First-principles data

When Ta6ZrC7 in R-3m, rhombohedral (+0.75% isotropic strain within the (0001) plane) is calculated with PET-OMat-S (machine-learned potential), the average volume per atom is 11.6 Å³/atom.

When ZrN in P63/mmc is calculated with DFT-r2SCAN, the average volume per atom is 12.5 Å³/atom. In experiments on ZrN (Fm-3m), the volume is 11.99 Å³/atom (diffraction).